Simulation summary

ordered Ga₀.₈Al₀.₂P (I-4m2)
functional: GFN1-xTB (tight binding)
V/N: 22 Å³ per atom

TiTaSi₂ (P-6m2)
functional: PET-OMAD-S (machine-learned potential)
V/N: 15 Å³ per atom

fluorite-type SnO₂ (Fm-3m)
functional: PW91
V/N: 11 Å³ per atom
experiment: SnO2 (P42/mnm): volume = 11.92 Å³/atom (diffraction)

Ge7C (P-43m)
functional: DFT (PBEsol)
V/N: 20 Å³ per atom

L12 Ni₃Pt (Pm-3m)
functional: r2SCAN meta-GGA
remark: doubtful
V/N: 12 Å³ per atom

B2 PdIn, under uniaxial strain of -1% in the [110] direction
functional: MACE-MPA-0 (machine-learned potential)
V/N: 18 Å³ per atom

GeSb₂S₂Te₂ (Cm)
functional: DFT-LDA
V/N: 28 Å³ per atom

SrFeCO₂ (P4/mmm), ε_biax = -1.2% in the (100) plane
functional: DFT (PBEsol)
V/N: 11 Å³ per atom

In2PAs (Ima2)
functional: optB88-vdW
V/N: 28 Å³ per atom

zinc-blende GaSb (F-43m)
functional: LAK
V/N: 31 Å³ per atom

hexagonal ZnSe, hexagonal wurtzite as starting point
functional: SevenNet-0+D3(BJ) (machine-learned potential)
V/N: 23 Å³ per atom
experiment: volume = 22.39 Å³/atom (diffraction)

TaMo₆ (Fmmm), under uniaxial strain of +1% in the [010] direction
functional: PET-MAD-S 1.6 (machine-learned potential)
V/N: 16 Å³ per atom

AlSbP₂Br₂ (P2/m)
functional: DFT (PBEsol)
V/N: 23 Å³ per atom

Rb₂WHgF₆ (Fm-3m)
functional: SevenNet-l3i5 (machine-learned potential)
V/N: 24 Å³ per atom

O3-NaCoO2 (R-3m)
functional: r2SCAN meta-GGA
V/N: 9 Å³ per atom

LaScHf₂O₇ (C2), under uniaxial strain of -0.8% in the [010] direction
functional: CHGNet 0.3.0 (machine-learned potential)
V/N: 16 Å³ per atom

phoenicochroite (CrPb₂O₅), under uniaxial strain of +0.8% in the [100] direction
functional: DFT (PBEsol)
V/N: 16 Å³ per atom
experiment: unstrained CrPb2O5 (C2/m): volume = 16.03 Å³/atom (diffraction)

LiBaP (P-62m)
functional: PET-OMat-S (machine-learned potential)
V/N: 26 Å³ per atom

Zn₇S₄Se₃ (R3m)
functional: PET-MAD-S 1.6+D3(BJ) (machine-learned potential)
V/N: 21 Å³ per atom

Al3B5As8 (Cm), -2% biaxial strain in the (010) plane
functional: PET-MAD-S 1.6 (machine-learned potential)
V/N: 17 Å³ per atom

Sc₂InN₃ (C2/m), ε_biax = +0.8% in the (001) plane
functional: DFT-LDA
V/N: 11 Å³ per atom

nevskite (BiSe) (P-3m1)
functional: vdW-DF-C09
V/N: 30 Å³ per atom
experiment: BiSe (Fm-3m): volume = 26.87 Å³/atom (diffraction)

Cd₂ZnS₃ (C2), ε_biax = +2% in the (001) plane
functional: Stillinger-Weber (force field)
V/N: 24 Å³ per atom

Sr2HfTiO6 (P4/mmm), at 3 GPa
functional: PET-MAD-S 1.6+D3(BJ) (machine-learned potential)
V/N: 13 Å³ per atom

cinnabar (HgS), ε_biax = -3% in the (0001) plane
functional: PBE+D3(BJ)
V/N: 23 Å³ per atom
experiment: unstrained HgS (P3221): volume = 23.55 Å³/atom (diffraction)

CuAu-type MgIn, ε_biax = +2% in the (110) plane
functional: PET-OMat-S (machine-learned potential)
remark: doubtful: it relaxed to a cell whose proportions differ from the given one's by over 8%
V/N: 24 Å³ per atom
experiment: unstrained MgIn (P4/mmm): volume = 23.03 Å³/atom (diffraction)

L12 TaCo3 (Pm-3m)
functional: DFT (PBE)
V/N: 12 Å³ per atom
experiment: volume = 12.36 Å³/atom (diffraction)

SnZnTe₂ (R-3m)
functional: DFT (PBEsol)
V/N: 26 Å³ per atom

YScAl₂N₄ (Cmmm)
functional: DFT (PBE)
V/N: 11 Å³ per atom

L10 FePd (P4/mmm)
functional: DFT-LDA
V/N: 13 Å³ per atom

Au₃In₄Sn₂ (P-3m1), under uniaxial strain of +1.5% in the [0001] direction
functional: PET-OMat-S (machine-learned potential)
V/N: 25 Å³ per atom

GeOSe (P2₁3)
functional: DFT (PBEsol)
V/N: 15 Å³ per atom